- CsThS2F [P21/m]: r2SCAN+rVV10 average net Bader charge per Cs atom 0.86 e, average net Bader charge per Th atom 2.49 e, average net Bader charge per S atom -1.28 e, average net Bader charge per F atom -0.79 e
- Ba2CaWO6 [C2/m]: HSE computed smallest direct gap 4.36 eV, computed band gap with SOC 4.34 eV, computed smallest direct gap including spin–orbit coupling (SOC) 4.35 eV [observed: Ba2CaWO6 (I4/m): optical gap 3.6 eV (at room temperature, from the onset of optical absorption), band gap 3.6 eV (powder, diffuse reflectance)]
- Ca4Rh9Ga5 [R-3m]: r²SCAN wavelength of the reflectance dip 650 nm, R_min at the reflectivity dip 62 %
- MnFeRu2 [P4/mmm]: r²SCAN ρλ figure of merit along the worst transport axis 13.7 ×10⁻¹⁶ Ω m²
- NaLi2Bi [Fm-3m]: HSE computed smallest direct gap 1.06 eV, computed band gap with SOC 0.20 eV, computed smallest direct gap including spin–orbit coupling (SOC) 0.44 eV
- La2Ir2Ga [Immm], 193Ir Mössbauer spectroscopy: r²SCAN Ir isomer shift relative to Ir metal 1.27 mm/s
- La11V4O26 [P-1]: r2SCAN+U elastic stiffness C44 45.1 GPa, elastic stiffness C55 42.0 GPa, elastic stiffness C66 40.4 GPa, elastic stiffness C14 -7.9 GPa, elastic stiffness C15 2.2 GPa, elastic stiffness C16 -3.3 GPa
- HgTaI6 [C2/m]: r2SCAN+rVV10 m*h (∥ [101]) 0.12 m0, m*h (∥ [10−1]) 6.2 m0, effective mass of holes in the b direction 14 m0
- RaPd2S4 [P21/m]: r2SCAN shifted to the HSE06 gap refractive index n for 589 nm light polarised normal to (001) 3.27, nb(589 nm) 3.45, index of refraction along a at a wavelength of 589 nm 3.81
- Ti2O [Cmcm]: r²SCAN interband imaginary permittivity ε″ at 0.5 eV 43, interband imaginary permittivity ε″ at 0.75 eV 30, interband imaginary permittivity ε″ at 1 eV 29, interband imaginary permittivity ε″ at 1.25 eV 41, interband imaginary permittivity ε″ at 1.5 eV 28, interband imaginary permittivity ε″ at 2 eV 20
- HfTa2Nb2 [R-3m]: r²SCAN ρλ figure of merit along the worst transport axis 8.44 ×10⁻¹⁶ Ω m²
- C13H17ClN4O4 [P21]: r2SCAN+rVV10 average net Bader charge per C atom 0.54 e, average net Bader charge per H atom 0.13 e, average net Bader charge per O atom -1.18 e, average net Bader charge per N atom -1.05 e, average net Bader charge per Cl atom -0.31 e
- Pt3AgB [P-6m2]: r²SCAN interband imaginary permittivity ε″ at 3 eV 12, interband imaginary permittivity ε″ at 5 eV 6.8
- Ni2PdPt6 [C2/m]: r²SCAN formation enthalpy -0.1 eV atom⁻¹
- MgPt9Al2 [P4/mmm]: r²SCAN interband imaginary permittivity ε″ at 3 eV 14, interband imaginary permittivity ε″ at 5 eV 6.6
- SrBi2 [P21/m]: r2SCAN+rVV10 mean Bader atomic volume of strontium 20.8 Å3, mean Bader atomic volume of bismuth 40.3 Å3